vacancy-ordered double perovskite SnK$_2$Br$_6$ in Fm$\bar{3}$m, no. 225, under biaxial strain of +1.6% in the (001) plane, other dimensions fixed by PBE0@PBE => computed smallest direct gap 3.049 eV
GeO2 in P3121, at 6 GPa by r2SCAN+D3(BJ) (remark: doubtful: it includes the strain energy of another functional's geometry) => ΔH relative to P6222 -229.8 meV atom⁻¹
ordered MgS$_{0.25}$Te$_{0.75}$ in P$\bar{4}$m2, no. 115 by PET-MAD-S 1.6 (machine-learned potential) => lowest optical-branch frequency at the BZ center (negative for an imaginary mode) 45.31 cm-1
ReNbS$_2$Se$_2$ in P$\bar{6}$m2, no. 187, +2% strain along the [1$\bar{1}$00] axis, no transverse cell relaxation by SCAN => D(E) averaged from about 0.2 eV below to about 0.2 eV above E$_F$ 0.648 states/eV per atom
SnGeSi in P3m1, -2.4% uniaxial strain along [0001] by optB88-vdW => V/N 26 A^3/atom
Ga2ScB3As6 in P3m1 by PW91 => computed E$_g$ 0.0 eV
Al$_5$InN$_3$As$_3$ in P3m1, no. 156 by PBE => formation energy per atom -0.4 eV per atom
YScN$_2$ (yttrium scandium nitride) in P4/mmm, no. 123 by LAK => formation energy per atom -1.9 eV per atom
L11 PtCu, at the lattice parameters of NiPt by AM05 => D(E) averaged from about 0.2 eV below to about 0.2 eV above E$_F$ 0.416 states/eV per atom, average electron speed at the Fermi level 7.487 10⁵ m/s
Zn$_7$S$_4$Se$_3$ in R3m, no. 160 by PBE => formation energy per atom -0.8 eV per atom
ordered GaSe$_{0.5}$S$_{0.5}$ in P$\bar{6}$m2, no. 187 by HSE06@PBE => computed E$_g$ 1.8 eV
Ag$_3$In$_4$Sn intermetallic in Pm, no. 6, uniaxial [001] strain of -1% by PBEsol => distance from In to its farthest first-shell neighbor 3.811 Å, strain averaged over the two transverse directions 0.341 %
simple cubic Si, (111) biaxial strain, ε = -1% by GFN1-xTB (tight binding) => D(E) averaged from about 0.2 eV below to about 0.2 eV above E$_F$ 0.616 states/eV per atom, average electron speed at the Fermi level 8.125 10⁵ m/s, E$_{strain}$ 2.220 meV atom⁻¹, avg. in-plane stress (+ = tension) -2.076 GPa
TiGe (titanium germanide) in F$\bar{4}$3m, no. 216 by HSE06 (remark: doubtful: the step to a band edge, which was taken from another method's bands, may not hold here) => computed E$_g$ 0.7 eV
EuNi$_2$As$_2$ (europium nickel arsenide) in I4/mmm, no. 139 by r2SCAN (remark: doubtful) => D(E) averaged from about 0.2 eV below to about 0.2 eV above E$_F$ 0.882 states/eV per atom, degree of spin polarisation around E$_F$ 46.76 %
PbCsBrI$_2$ perovskite in P4/mmm, no. 123 by PBEsol => V/N 46 A^3/atom [measured: PbCsBrI2 (P21/m): volume 48.16 Å³/atom (295 K, diffraction)]
ordered W$_{0.5}$Mo$_{0.5}$ in Cmme, no. 67, (001) biaxial strain, ε = -0.75% by PBE => V/N 16 A^3/atom
HPTe3 in R-3 by PET-OMat-S (machine-learned potential) => formation energy per atom 0.3 eV per atom
GaInO$_3$ (gallium indium oxide) in R32, no. 155, uniaxial [0001] strain of +0.75% by MACE-MPA-0+D3(BJ) (machine-learned potential) => V/N 11 A^3/atom [measured: unstrained GaInO3 (P63/mmc): volume 11.42 Å³/atom (diffraction)]
SrHCl in P4/nmm, no. 129 by HSE06@PBE => computed smallest direct gap 5.111 eV
AgPb4O4Cl, sheet, +0.5% biaxial strain in its plane by PBE => electron affinity (EA) 2.8 eV
ordered CdSe$_{0.75}$S$_{0.25}$ in Pm$\bar{3}$m, no. 221 by PBEsol (remark: doubtful) => D(E) averaged from about 0.2 eV below to about 0.2 eV above E$_F$ 0.154 states/eV per atom
TaNbC2 in P-6m2 by PBEsol => formation energy per atom -0.4 eV per atom
KLaTi$_2$O$_6$ (potassium lanthanum titanium oxide) in Pmm2, no. 25 by PBE => conduction-band effective mass 0.59 m0
MoTiAgAl$_6$ intermetallic in P2, no. 3, at p = 7.5 GPa by r2SCAN => V/N 15 A^3/atom
HfLaNO$_2$ in Pmma, no. 51 by r2SCAN => hole eff. mass (directional harmonic avg.) 0.631 m0
Ta$_3$Mo$_2$CrN$_6$ (tantalum molybdenum chromium nitride) in P3m1, no. 156 by PBEsol => formation energy per atom -0.9 eV per atom
ordered Ba$_{0.5}$Sr$_{0.5}$TiO$_3$ in Pmm2, no. 25, at p = 3 GPa by PBEsol => conduction-band effective mass 0.56 m0
RuPtPdNi intermetallic in Pmmm, no. 47, +3% [001]/[010] shear strain by PW91 (remark: doubtful) => average electron speed at the Fermi level 2.822 10⁵ m/s
ThRu$_2$Ge$_2$ (thorium ruthenium germanide) in I4/mmm, no. 139 by PET-OMat-S (machine-learned potential) => bulk modulus B 154 GPa
Li6ZnO4 in P42/nmc by rigid-ion Morse (force field) => V/N 9 A^3/atom
GaSe (gallium selenide), sheet, in-plane strain: +1.2%, biaxial by AM05 => computed E$_g$ 1.7 eV